intermetallic Ti$_9$NbZn$_2$ in P4/mmm, neutral Ti vacancy (V$_\text{Ti}$) (site 1 of 4), 24-atom cell / HSE06 (remark: doubtful: the average over energy may be far from the value at the Fermi level itself, and can even change the other way) / DOS within ~0.4 eV of E$_F$ 0.895 states/eV per atom
CdZn$_3$S$_3$Se in P3m1, Ga substituting for Cd (Ga$_\text{Cd}$) (next to 4 S), 1 in 8 / r2SCAN (remark: doubtful: the moment doesn't fit the electron count, so bands are partly filled on this k-mesh) / cell spin magnetic moment 0.778 Bohr magnetons / highest spin magnetic moment among all atomic sites 0.187 Bohr magnetons
Hf$_2$TaS$_3$Se$_3$ in P3m1, neutral S on the Hf site (S$_\text{Hf}$) (site 1 of 2), 36-atom cell / rVV10 / DOS within ~0.4 eV of E$_F$ 0.274 states/eV per atom
intermetallic ScAgZnAl in F$\bar{4}$3m / vdW-DF3-opt1 / DOS within ~0.4 eV of E$_F$ 0.319 states/eV per atom
fergusonite LaNbO4 in C2/c, As substituting for Nb, 1 in 4 / DD-r2SCANH / computed largest energy gap near the Fermi level 6.859 eV / computed occupied-unoccupied gap 6.859 eV; vs measured: undoped LaNbO4 (monoclinic fergusonite, C2/c): band gap 4.35 eV (powder, UV-vis diffuse reflectance)
(001)-oriented intermetallic Zr$_2$Sn surface in Pnma, 13.7 Å film / HSE06 / DOS within ~0.2 eV of E$_F$ 0.601 states/eV per atom
Sr3HfNb2O9 in P4/mmm / HSE06 / DOS within ~0.4 eV of E$_F$ 0.146 states/eV per atom
LiScIrSb (lithium scandium iridium antimonide) in F$\bar{4}$3m, (110) facet, 4.5 Å film / r2SCAN+D3(BJ)-ATM / E$_{surf}$ 1.39 J/m^2
RuRhCoAl in P3m1, (11-20) surface, 6.8 Å film / r2SCAN / magnetization M 0.83 Bohr magnetons per atom
intermetallic Mg$_5$Ag$_4$Cu in P4/mmm, neutral Mg vacancy (V$_\text{Mg}$) (site 1 of 3), 40-atom cell / r2SCAN / DOS within ~0.4 eV of E$_F$ 0.289 states/eV per atom
YNi$_3$AuB (yttrium nickel gold boride) in P$\bar{3}$1m, Se substituting for B (Se$_\text{B}$), 1 in 6 / PBEsol / DOS within ~0.4 eV of E$_F$ 0.502 states/eV per atom
intermetallic Hf$_4$Fe in I4/m / PET-OMat-S (machine-learned potential) (remark: without LO-TO splitting) / ω$_{max}$(Γ) 156 cm^-1
CdZn4Se2Te3 in Cm, (010) surface, 6.3 Å film / HSE06 / mean nearest-neighbor separation 2.518 angstrom / film thickness (nucleus to nucleus) 4.710 angstrom / smallest interatomic separation 2.398 angstrom
ZrInSn in Cmcm, (001) surface, 10.4 Å film / HSEsol / computed VBM–CBM gap 0.00 eV
Pb2Sn4S3Se3 in P2/m / PET-OMat-S (machine-learned potential) / cell volume per atom 27.1 Å^3/atom
Pd$_2$Ge (palladium germanide) in I4/mmm, neutral Pd vacancy (V$_\text{Pd}$), 24-atom cell / LDA / DOS within ~0.4 eV of E$_F$ 0.398 states/eV per atom
Al$_5$GaP$_5$As in P1 / SCAN+rVV10 (remark: doubtful: it includes the strain energy of another functional's geometry) / enthalpy of mixing ΔH$_{mix}$ from the C2 end members Ga$_6$P$_5$As and Al$_6$P$_5$As 3.858 meV per atom
(010)-oriented Nb$_2$Ni$_2$GeSi surface in Pmc2$_1$, 14.2 Å film / r2SCAN+rVV10 / E$_{surf}$ 2.75 J/m^2
intermetallic WNi$_6$Ga in P4/mmm / PBEsol / DOS within ~0.4 eV of E$_F$ 0.728 states/eV per atom
InAl$_3$PAs$_3$ in Pmm2, Zn substituting for Al (Zn$_\text{Al}$) (site 3 of 3), 1 in 12 / r2SCAN / energy of substitution 1.39 eV
Co2NiTe6 in P-31m, sheet, 2 layers / MS1 / work function 4.84 eV
(101)-oriented intermetallic La$_5$In$_3$ surface in I4/mcm, 13.8 Å film / r2SCAN / E$_{surf}$ 0.83 J/m^2
TaSe$_2$ (tantalum selenide) in Cm, I substituting for Se (I$_\text{Se}$) (site 1 of 2), 1 in 24 / r2SCAN+SOC / DOS within ~0.4 eV of E$_F$ 0.482 states/eV per atom
Pu2Pt in Pnma, (001) surface, 9.2 Å film / PBEsol / work function 3.07 eV
Ta$_3$CrSe$_8$ (tantalum chromium selenide) in P$\bar{6}$m2, Sb substituting for Ta (Sb$_\text{Ta}$) (site 2 of 2), 1 in 9 / TASK (remark: not the ground state; doubtful: the cells may be in different spin or electronic states, so their differences needn't come from the stated change) / DOS within ~0.4 eV of E$_F$ 0.524 states/eV per atom / degree of spin polarisation around E$_F$ 23.40 % / cell spin magnetic moment 7.027 Bohr magnetons
IrIn$_2$BiO$_8$ (iridium indium bismuth oxide) in Cmmm, (010) facet, 6.9 Å film / optB88-vdW (remark: not the ground state) / work function 6.48 eV
monoclinic LaTaO$_4$ in P2$_1$/c, C substituting for O (C$_\text{O}$) (site 4 of 4), 1 in 16 / PBE0 / computed largest energy gap near the Fermi level 3.097 eV / computed occupied-unoccupied gap 3.097 eV / cell spin magnetic moment 2 Bohr magnetons / highest spin magnetic moment among all atomic sites 0.737 Bohr magnetons
(110)-oriented CoNiGeSi surface in Pmm2, 6.7 Å film / PBEsol / DOS within ~0.2 eV of E$_F$ 0.688 states/eV per atom / degree of spin polarisation around E$_F$ -3.30 % / highest spin magnetic moment among all atomic sites 0.166 Bohr magnetons
Ga$_3$Al$_2$As$_3$Sb$_2$ in Cm / LDA / computed largest energy gap near the Fermi level 0.479 eV / computed occupied-unoccupied gap 0.479 eV
V$_5$Sb$_4$ (vanadium antimonide) in I4/m, (110) facet, 6.9 Å film / PBEsol / work function 4.39 eV
intermetallic HfTa$_3$Mn$_8$ in P3m1, Co substituting for Mn (Co$_\text{Mn}$) (site 4 of 4), 12.5% Co / r2SCAN (remark: doubtful: the cells may be in different spin or electronic states, so their differences needn't come from the stated change) / DOS within ~0.4 eV of E$_F$ 0.761 states/eV per atom / degree of spin polarisation around E$_F$ 20.53 % / cell spin magnetic moment 11.88 Bohr magnetons
Fe$_4$IrCoSi$_2$ (iron iridium cobalt silicide) in P$\bar{4}$m2 / r2SCAN / DOS within ~0.4 eV of E$_F$ 0.397 states/eV per atom / degree of spin polarisation around E$_F$ 6.41 % / highest spin magnetic moment among all atomic sites 2.889 Bohr magnetons